First-principles data

[PBE] KNaPbN2 (P-4m2): V/N = 21.7 A^3/atom
[r²SCAN] WMoB2 (I-4m2): mean density of states in a window of roughly ±0.2 eV centred on EF = 0.311 states/eV per atom
[rev-vdW-DF2] orthorhombic arsenic trichloride (P212121, No. 19), -2% uniaxial strain along [001]: V/N = 27.5 A^3/atom
[PBE] rhombohedral Co3NiSi8 (R-3m, No. 166), +1% biaxial strain in the (10-10) plane: mean density of states in a window of roughly ±0.4 eV centred on EF = 0.284 states/eV per atom, ΔE vs. the undeformed cell = 2.190 meV atom⁻¹, half-trace of the in-plane stress tensor (compression negative) = 2.708 GPa
[PBE] NbSn2O6 (P-3m1), on the lattice of NbTi2O6: average nearest-neighbor distance ⟨dNN⟩ = 2.090 Å, ⟨d⟩ from the Sn site to its 8 NNs = 2.137 Å
[PBE] cubic platinum (Fm-3m, No. 225): V/N = 15.6 A^3/atom [measured: volume 15.08 Å³/atom (diffraction)]
[MACE-MPA-0 (machine-learned potential)] tetragonal NiAuAl (I-4m2, No. 119) (remark: without LO-TO splitting): maximum zone-center phonon frequency (no LO-TO splitting) = 239 cm⁻¹
[PBE] NaLiAl2S4 (C2221): calculated direct gap Eg,dir = 3.549 eV
[PBE] orthorhombic Pb2TiSnO6 (Pmm2, No. 25): me* = 0.60 mₑ
[HSE06@PBE] cubic perovskite cesium lead bromide: calculated bandgap energy = 1.89 eV
[PBE0@PBE] wurtzite cadmium telluride (P63mc, No. 186), +1% uniaxial strain along [1-100]: calculated direct gap Eg,dir = 2.211 eV [measured: CdTe (P63mc): band gap 1.47 eV (film, UV-Vis absorption)]
[EAM (force field)] rhombohedral Cu2AgAl2 (R-3m, No. 166): G_Hill = 30.65 GPa, polycrystalline Young's modulus (Hill) = 84.00 GPa, elastic stiffness c11 = 169.1 GPa, elastic stiffness c12 = 91.52 GPa, elastic stiffness c13 = 78.00 GPa, elastic stiffness c33 = 145.2 GPa
[PBEsol] brookite (titanium dioxide): lattice parameter a = 5.128 Å, b-axis lattice constant = 9.173 Å, c lattice constant = 5.443 Å, crystal density = 4.144 g/cm3, average nearest-neighbor distance ⟨dNN⟩ = 1.879 Å, closest interatomic contact involving titanium = 1.861 Å [measured: a = 9.19 Å (oP24, on the paper's own axes), density 4 g/cm³ (brookite, arkansite variety, rounded value)]
[PBE] HfZr2O6 (P-3m1): E_f = -3.39 eV/atom
[LDA] fcc copper: elastic stiffness c44 = 98.44 GPa [measured: C44 75 GPa (from elastic measurements)]
[r²SCAN] cubic tin carbide (F-43m, No. 216), on the lattice of TiC: me* = 0.32 mₑ
[PBE] W3Ag (P2/m), -3% uniaxial strain along [010], other dimensions held: mean density of states in a window of roughly ±0.2 eV centred on EF = 0.654 states/eV per atom, ΔE vs. the undeformed cell = 19.28 meV atom⁻¹, σ (uniaxial, tension positive) = -12.75 GPa
[HSE06@PBE] orthorhombic tantalum pentoxide (Cmmm, No. 65), +4.5% uniaxial strain along [100]: calculated bandgap energy = 3.80 eV [measured: unstrained Ta2O5 (phase not stated): band gap 3.9 eV]
[PBEsol] HfSnO4 (P4/mmm): crystal density = 9.262 g/cm3, average nearest-neighbor distance ⟨dNN⟩ = 2.187 Å, lattice parameter a = 3.578 Å, c lattice constant = 5.059 Å, ⟨d⟩ from the Sn site to its 8 NNs = 2.197 Å
[PBE] tetragonal V4NiAs (P4/mcc, No. 124): E_f = -0.13 eV/atom
[PBE+D3] orthorhombic silver gallium selenide (Ama2, No. 40): V/N = 25.2 A^3/atom [measured: AgGaSe2 (I-42d): volume 24.42 Å³/atom (diffraction)]
[PET-OMat-S (machine-learned potential)] Pt3NiGeSi3 (Pm), at 2.5 GPa: V/N = 14.7 A^3/atom
[SevenNet-l3i5 (machine-learned potential)] trigonal Fe3AuZn2 (P-3m1, No. 164): elastic stiffness c11 = 187.9 GPa, elastic stiffness c12 = 110.8 GPa, elastic stiffness c13 = 78.55 GPa, elastic stiffness c33 = 232.0 GPa, elastic stiffness c44 = 18.36 GPa
[PET-OMAD-S (machine-learned potential)] hexagonal tantalum nitride (P63/mmc, No. 194), on the lattice of HfN (remark: without LO-TO splitting): maximum zone-center phonon frequency (no LO-TO splitting) = 614 cm⁻¹